| compound | symmetry | system | experiment | functional | remark | cell volume per atom [Å3/atom] |
|---|---|---|---|---|---|---|
| Nb2 S5 | No. 10 | pressure: 4 GPa | - | DFT (PBEsol) | - | 22 |
| ordered In0.5Ga1.5O3 | No. 8 | (010) plane strained biaxially by +1% | - | SevenNet-l3i5 (machine-learned potential) | - | 12 |
| ordered NaBr0.75Cl0.25 | No. 221 | (001) plane strained biaxially by -1% | - | r2SCAN meta-GGA | - | 25 |
| Pb2CoCdO4 | P4/mmm | - | - | DFT (PBEsol) | doubtful | 15 |
| ordered WS1.25Se0.75 | No. 8 | - | - | PBE+D3(BJ) | - | 18 |
| Sb2 Te3 | No. 166 | (0001) plane strained biaxially by +1% | unstrained Sb2 Te3 (R-3m): volume = 31.97 Å³/atom (302 K, diffraction) | PBE+D3(BJ) | - | 32 |
| TaNbO5 | P2/m | - | - | MACE-MPA-0 (machine-learned potential) | - | 18 |
| ordered Ga0.5Al0.5N | No. 8 | ordering with Cm symmetry, 50% of pairs unlike | - | DFT (PBE) | - | 11 |
| MgSiNSb | P3m1 | -1% uniaxial strain along [0001] | - | DFT (PBEsol) | - | 19 |
| As2 K2 Ti1 | No. 72 | - | - | r2SCAN meta-GGA | - | 31 |
| Cu2PF | R-3m | - | - | DFT (PBEsol) | - | 12 |
| face-centered cubic Cu | - | - | volume = 11.81 Å³/atom (diffraction) | MACE-MPA-0 (machine-learned potential) | - | 12 |